Simulation summary

Formula, Space group, Case, observed, Theory, Remark, Result
MoReS2Te2, "Imm2, orthorhombic", "Re_{i}^{×}, relative to the pure elements, supercell of 24 atoms", -, r2SCAN+SOC, doubtful: it includes the strain energy of another functional's geometry, formation energy 3.61 eV
LiPd2Sn, -, "slab model of the (110) surface, ~9 Å thick, outermost Sn replaced by Hf", -, PBE, -, nearest-neighbor distance averaged over all atoms 2.668 Å; distance between the outermost atomic planes 7.192 Å; nearest-neighbour distance from a substitution site to the rest of the slab 2.625 Å
ZnGeS3, R3c, -, -, PET-MAD-S 1.6+D3(BJ) (machine-learned potential), -, formation energy from the elements -0.46 eV atom⁻¹
beta-indium monoselenide, -, "two-dimensional crystal, 1-layer slab", "InSe (layered, R3m): electron affinity = 4.45 eV (few layers)", r2SCAN+D3(BJ), -, EA 4.28 eV
NiFe, Cccm, "(001) surface, 3.7 Å film", -, RPBE, -, electron work function 3.47 eV
chalcopyrite AGSe(110) surface, -, 4.3-Å-thick slab, -, HSE06@PBE, -, EA 3.61 eV
MnGa2S4, I-4, "Zn substituting for Ga (site 2 of 2), 25% Zn", -, mBJ, -, total spin moment ms of the cell 9 μ_B; highest spin magnetic moment among all atomic sites 4.125 μ_B
strontium nitride chloride, "R-3m, rhombohedral", biaxially strained by +1% in the (0001) plane, -, PBEsol, -, calculated largest spacing between adjacent energy levels near the Fermi level 1.794 eV; calculated E_gap (HOMO-LUMO) 1.794 eV
face-centered cubic platinum, -, -, -, revPBE, -, "near-Fermi-level density of states (DOS, window half-width ≈ 0.4 eV) 1.463 states/eV per atom"
AgAuO, "Cmme, orthorhombic", "V_{Ag}^{×}, relative to the pure elements, supercell of 24 atoms", -, PBE+D3(BJ), doubtful: it includes the strain energy of another functional's geometry, formation energy 0.32 eV
Cu3Se2(100) surface, "P-421m, tetragonal", 9.4-Å-thick slab, -, PBE, -, "near-Fermi-level density of states (DOS, window half-width ≈ 0.2 eV) 0.677 states/eV per atom"
elemental silver, -, "slab model of the (0001) surface, ~7 Å thick, outermost Ag replaced by Cu", -, LDA, -, "near-Fermi-level density of states (DOS, window half-width ≈ 0.2 eV) 0.354 states/eV per atom"
aluminium sulfide, "R-3c, rhombohedral", -, "Al2S3 (P61): formation enthalpy = -172.9 kcal/mol, or -1.5 eV/atom (298 K, combustion microbomb calorimetry)", LDA, -, formation energy from the elements -1.31 eV atom⁻¹
FeCo3PdNi3, P4mm, -, -, EAM (force field), -, atomic volume 11.6 Å³ per atom
TiVSi4, P2/c, "neutral V vacancy, 24-atom cell, from the pure elements", -, PET-OMat-S (machine-learned potential), -, formation energy 3.48 eV
rocksalt strontium telluride(110) surface, -, 11.9-Å-thick slab, SrTe (Fm-3m): electron affinity = 2.4 eV (temperature dependence of conductivity and thermionic emission), RPBE, -, EA 2.44 eV
Ga2Al3NP4(010) surface, "Cm, monoclinic", 5.6-Å-thick slab, -, SevenNet-0 (machine-learned potential), -, surface energy σ 0.72 J m⁻²
PtAgCu2, "Pmm2, orthorhombic", -, -, PBEsol, -, "near-Fermi-level density of states (DOS, window half-width ≈ 0.4 eV) 0.411 states/eV per atom"
HfMoN2, "P-6m2, hexagonal", "N_{i}^{×}, 36 atoms per supercell", -, PBE, -, "near-Fermi-level density of states (DOS, window half-width ≈ 0.4 eV) 0.234 states/eV per atom"
tetragonal γ-lithium aluminum oxide(001) surface, -, 6.3-Å-thick slab, -, PBEsol, -, EA 2.53 eV
sodium hydride(001) surface, "Fm-3m, cubic", 12.0-Å-thick slab, -, PBE, -, ionisation energy 4.18 eV
Sn2Si3Ge5, "C2, monoclinic", -, -, HSE03, -, calculated energy gap 0.86 eV
La5YO9, Cm, "N substituting for O (site 1 of 9), 1 in 18", -, HSE06, -, calculated largest spacing between adjacent energy levels near the Fermi level 2.462 eV; calculated E_gap (HOMO-LUMO) 2.248 eV; total spin moment ms of the cell 1 μ_B; highest spin magnetic moment among all atomic sites 0.701 μ_B
ZrTiSi4, "F222, orthorhombic", -, -, PBE, doubtful: it includes the strain energy of another functional's geometry, formation energy from the elements -0.53 eV atom⁻¹
LaNi2Si, "R-3m, rhombohedral", -, -, rVV10, doubtful: it includes the strain energy of another functional's geometry, formation energy from the elements -0.60 eV atom⁻¹
sodium hexafluorobismuthate(001) surface, "Fm-3m, cubic", 8.6-Å-thick slab, -, r2SCAN, -, nearest-neighbor distance averaged over all atoms 2.036 Å; separation of the film's two opposite outermost atomic planes 8.526 Å; min. internuclear distance 1.980 Å
Pd2GeSi(100) surface, "Pmn21, orthorhombic", 5.2-Å-thick slab, -, PBE, -, nearest-neighbor distance averaged over all atoms 2.438 Å; separation of the film's two opposite outermost atomic planes 3.363 Å; min. internuclear distance 2.391 Å
cadmium(II) iodide, -, "Al_{Cd} in a sheet, doped with 14.3% aluminum, biaxially strained in-plane by +2.25%", -, HSE06@PBE, doubtful, total spin moment ms of the cell 1 μ_B
PdPtF6, R-3, "(11-20) surface, 13.2 Å film", -, PBE, -, surface energy σ 0.36 J m⁻²
KNaTe, "F-43m, cubic", -, -, PBE, -, highest Γ-point phonon frequency of the simulation cell 160.4 cm-1; K2Te–Na2Te mixing energy (Fm-3m endmembers as reference) 40.78 meV per atom
MgCdGe2As4, "I-4, tetragonal", "Ge_{Mg}^{×}, relative to the pure elements, supercell of 32 atoms", -, TPSS, doubtful: it includes the strain energy of another functional's geometry, formation energy 2.07 eV
WMo2S3Se3, Cm, "sheet, 2 layers", -, PBE+D3(BJ), doubtful, EA 4.17 eV